Computed values

CaCN2 [R-3m], at 10 GPa by DFT (PBEsol) -> theoretical min. direct gap 4.013 eV
B2PSb [R3m, No. 160], +3% uniaxial deformation along [0001] by PBEsol on HSE06 bands with spin–orbit coupling -> μ_n (directional avg., T = 300 K) 397.2 cm2/V·s, electron mobility along the stress direction at 300 K 561.2 cm2/V·s, average electron mobility perpendicular to the stress at 300 K 315.3 cm2/V·s
Li2AgAl [F-43m, No. 216], in the unit cell of Li2AgIn by DFT (PBEsol) -> avg. NN distance r_NN 2.796 Å, mean bond length between the Al site and its 8 nearest neighbours 2.796 Å
rock-salt HfC [Fm-3m] by PET-OMAD-S (machine-learned potential) -> cell volume per atom 12.2 Å^3/atom
antifluorite lithium telluride by DFT (PBEsol) -> polycrystalline longitudinal sound velocity 3.864 km/s, v_t (polycrystal) 2.317 km/s, Debye temperature Θ_D from the average sound velocity 271.0 K
MgCdSe2 [P3m1, No. 156] by DFT (PBEsol) -> E_form -0.89 eV/atom
cubic indium phosphide [F-43m, No. 216], P = 6 GPa by WC -> cell volume per atom 23.5 Å^3/atom [expt.: InP (F-43m) at ambient pressure: volume 25.41 Å³/atom (diffraction)]
lutetium dihydride [Fm-3m, No. 225], in the unit cell of LaH2 by PET-OMat-S (machine-learned potential) -> isotropic shear modulus μ (Hill approximation) 29.39 GPa, E_Hill 57.68 GPa, single-crystal elastic constant C11 56.20 GPa, single-crystal elastic constant C12 -0.30 GPa, single-crystal elastic constant C44 30.18 GPa, VRH Poisson's ratio -0.019
AlBN2 [R3m, No. 160], (11-20)-plane biaxial strain: -2% by GW (G0W0 from PBE) -> theoretical electronic band gap 4.55 eV
CaBe2Sb2 [P-3m1, No. 164] by DFT (PBEsol) -> min. optical phonon freq. at Γ (imag. as negative) 39.90 cm⁻¹
ScAu4 [I4/m, No. 87] by DFT (LDA) -> near-Fermi-level density of states (DOS, window half-width ≈ 0.2 eV) 0.270 states/eV per atom
InGaN2 [P3m1, No. 156], (0001)-plane biaxial strain: -2% by DFT (PBEsol) -> K_0 174 GPa